ordered Mg$_{0.5}$Zn$_{0.5}$O (11$\bar{2}$0) [No. 166], 6.0 Å thick by r2SCAN → theoretical band gap E$_{g}$ 1.39 eV; vs measured: Mg0.5Zn0.5O (alloy): band gap 4.5 eV (film, metastable solid solution)
LiMgAs [F-43m] by LDA → theoretical band gap E$_{g}$ 1.29 eV
ordered Sn$_{0.5}$Ge$_{0.5}$SSe [No. 8], 2D form, 1L nanosheet by HSE06@PBE → theoretical band gap E$_{g}$ 0.98 eV
Ge$_{2}$Sb$_{2}$Se$_{5}$ [No. 164] by rev-vdW-DF2 (remark: doubtful: the gap is so narrow that the bands may be crossed or inverted) → theoretical band gap E$_{g}$ 0.10 eV
MgGeO3 [C2/m], (100) surface, 6.2 Å film by PBEsol → theoretical band gap E$_{g}$ 3.62 eV; vs measured: bulk MgGeO3 (Pbca): optical gap 5.68 eV (polycrystal, 295 K, diffuse reflectance)
2H-SiC [P63mc], (10-10) surface, 13.4 Å film, hydrogen-capped by RPBE → theoretical band gap E$_{g}$ 2.67 eV; vs measured: bulk SiC (2H, P63mc): band gap 3.2 eV
BiSb (bismuth antimonide) [No. 160], (11$\bar{2}$0) facet, 13.3 Å thick by HSEsol → theoretical band gap E$_{g}$ 0.43 eV
Ge$_{2}$BiSbTe$_{5}$ (010) [No. 8], 9.1 Å thick by HSEsol (remark: doubtful) → theoretical band gap E$_{g}$ 0.50 eV
CaCdF$_{4}$ (calcium cadmium fluoride) [No. 166], (11$\bar{2}$0) facet, 3.8 Å thick by PBE+D4 → theoretical band gap E$_{g}$ 4.16 eV
Cd5SeTe4 [R3m] by PBEsol → theoretical band gap E$_{g}$ 0.23 eV; vs measured: Cd5SeTe4 (alloy, F-43m): band gap 1.43 eV (photoluminescence)
LiSi$_{2}$N$_{3}$ (110) [No. 36], 4.6 Å thick by PBE → theoretical band gap E$_{g}$ 3.21 eV; vs measured: bulk LiSi2N3 (Cmc21): band gap 6.4 eV (powder)
BiSbSeTe$_{2}$ [No. 160] by HSE06 → theoretical band gap E$_{g}$ 0.47 eV